Calculated properties

CaSn (No. 63); LDA; atomic volume 28.3 Å³/atom
Cu$_3$Ni (No. 166), +1% biaxial strain in the (0001) plane; LDA; atomic volume 10.7 Å³/atom
SSeZr (No. 12); r²SCAN (remark: doubtful: it includes the strain energy of another functional's geometry); enthalpy of formation -1.68 eV per atom
33R-CSi, +1.6% uniaxial strain along [0001], other dimensions held; Tersoff (force field); strain-induced change in total energy 4.449 meV per atom; uniaxial stress σ (positive in tension) 8.724 GPa
Pb4SnSeTe4 (Imm2), +2.4% uniaxial strain along [001], other dimensions held; GFN1-xTB (tight binding); strain-induced change in total energy 7.801 meV per atom; uniaxial stress σ (positive in tension) 3.484 GPa
Ba2PbSn3O9 (P4/mmm), at 2.5 GPa; PBE; electron effective mass 0.20 m_e
HfNiSi$_2$ (No. 31), +1.5% biaxial strain in the (001) plane; PBEsol; calculated bandgap 0.00 eV
Sb$_2$SeTe$_2$, isolated sheet; r2SCAN+D3(BJ) (remark: doubtful); electron affinity 4.05 eV
AgCo$_3$Cu$_3$Ni (No. 187); PBE; calculated bandgap 0.00 eV
cuprite (Cu$_2$O); r²SCAN; lowest ω$_{opt}$(Γ) (< 0 if imaginary) 72.05 cm⁻¹
NiPt$_3$Si$_4$ (No. 6), -1.2% biaxial strain in the (001) plane; PBE; distance from Ni to its farthest first-shell neighbor 2.889 Å; out-of-plane strain ε$_⊥$ for the (001) orientation 1.252 %
ordered Ge$_{0.8}$Si$_{0.2}$ (No. 12); GFN1-xTB (tight binding); atomic volume 23.9 Å³/atom
A15 GaNb$_3$; PBEsol; mass per unit volume 8.641 g/cc; average nearest-neighbor distance 2.634 Å; a 5.116 Å; average distance from the Ga site to its 12 nearest neighbors 2.860 Å [measured: a = 5.181 Å (Cr3Ga type)]
FeHf$_2$LiO$_6$ (No. 38); HSE06 (remark: not the ground state); maximum site-projected spin moment 4.139 μ_B
L11 CuNi (No. 166), at 2 GPa; r2SCAN+rVV10; density of states at the Fermi energy 0.737 states/eV per atom; average electron speed at the Fermi level 4.123 10⁵ m/s
NaLaPt10 (P6/mmm); SCAN (remark: doubtful: it includes the strain energy of another functional's geometry); enthalpy of formation -0.59 eV per atom
CdI2-type PtSe$_2$; LDA; atomic volume 19.2 Å³/atom [measured: volume 20.18 Å³/atom (diffraction)]
Cd3ZnTe4 (Pm); PET-MAD-S 1.6 (machine-learned potential); atomic volume 33.4 Å³/atom
HfMoN$_3$Nb (No. 44), at 16 GPa; PBEsol; atomic volume 10.2 Å³/atom
CoTi (No. 221), on the lattice of CoFe; PET-OMat-S (machine-learned potential) (remark: without LO-TO splitting); ω$_{max}$(Γ) 291 cm⁻¹
hcp Ag (No. 194); LAK; DOS near E$_F$ (about ±0.2 eV) 0.269 states/eV per atom; average electron speed at the Fermi level 13.47 10⁵ m/s
ordered Mg$_{0.5}$Zn$_{0.5}$O (No. 12), at 5 GPa; r²SCAN; atomic volume 9.3 Å³/atom
AsNb$_3$P$_3$Ta (No. 25), +1.5% uniaxial strain along [100]; PBEsol; a 3.384 Å; lattice constant b 3.341 Å; cell length c 11.33 Å; mass per unit volume 8.136 g/cc; average nearest-neighbor distance 2.531 Å; shortest Ta–neighbor distance in the first coordination shell 2.518 Å
Zn3SeTe2 (P3m1), -1% biaxial strain in the (0001) plane; HSE06@PBE; calculated bandgap 1.46 eV